- Sc2Ga3AlN6 (P2/m): SevenNet-l3i5 (machine-learned potential) E_form -0.83 eV atom⁻¹
- Ge2Ga2Te5 (P-3m1, #164): DFT (LDA) (remark: doubtful: it includes the strain energy of another functional's geometry) E_form -0.07 eV atom⁻¹
- SnLi8O6 (R-3, #148): DFT-PBEsol E_form -1.95 eV atom⁻¹
- BeInP (P4/nmm, #129): DFT-PBE E_form -0.12 eV atom⁻¹
- SrMgCl4 (P4/mmm): PET-MAD-S 1.6 (machine-learned potential) E_form -2.30 eV atom⁻¹
- SnAgSc2 (F-43m, #216): DFT (LDA) E_form -0.15 eV atom⁻¹
- NbSiC2 (P3m1): LAK E_form -0.08 eV atom⁻¹
- LiSrN (P42/mmc): TPSS (remark: doubtful: it includes the strain energy of another functional's geometry) E_form -0.54 eV atom⁻¹
- SnHfSr2N4 (C2/m, #12): SevenNet-l3i5 (machine-learned potential) E_form -0.85 eV atom⁻¹
- MnHgSeTe (P3m1): DFT (LDA) (remark: not the ground state; doubtful: it includes the strain energy of another functional's geometry) E_form 0.07 eV atom⁻¹
- ReMoTe4 (P-6m2, #187): SevenNet-0 (machine-learned potential) (remark: doubtful: it includes the strain energy of another functional's geometry) E_form -0.14 eV atom⁻¹
- BeGeAs2 (R3m): DFT (LDA) E_form -0.08 eV atom⁻¹
- Zr3TaC4 (P-6m2, #187): DFT (LDA) E_form -0.61 eV atom⁻¹
- GeScSbTe4, freestanding sheet: PET-MAD-S 1.6 (machine-learned potential) E_form -0.54 eV atom⁻¹
- Ge3Si5C5Sn3 (P3m1, #156): DFT (LDA) (remark: doubtful: it includes the strain energy of another functional's geometry) E_form 0.42 eV atom⁻¹
- ZrHf2GeO8 (Cm, #8): SevenNet-0 (machine-learned potential) E_form -2.99 eV atom⁻¹
- ScBN2 (R3m, #160): DFT (r2SCAN) E_form -0.79 eV atom⁻¹
- AlZr2Ti (Fm-3m, #225): DFT-PBE (remark: not the ground state) E_form -0.16 eV atom⁻¹
- ordered GeS0.25Se0.75 (Pmm2, #25): DFT (LDA) (remark: doubtful: it includes the strain energy of another functional's geometry) E_form -0.22 eV atom⁻¹
- ordered Ba0.5Sr0.5ZrO3 (P4/mmm, #123): DFT-PBEsol E_form -3.38 eV atom⁻¹
- TaInSn2O6 (P4/mmm, #123): DFT-PBE E_form -1.68 eV atom⁻¹
- VN (P-62m, #189): MACE-MPA-0 (machine-learned potential) E_form -0.87 eV atom⁻¹; vs measured: VN (Fm-3m): formation enthalpy = -217.9 kJ/mol (298 K, Kubaschewski thermochemical tables)
- NbAsO5 (Cc, #9): DFT (r2SCAN) (remark: doubtful: it includes the strain energy of another functional's geometry) E_form -2.00 eV atom⁻¹
- Pb2Si3C3Sn2 (P3m1, #156): DFT (r2SCAN) (remark: doubtful: it includes the strain energy of another functional's geometry) E_form 0.38 eV atom⁻¹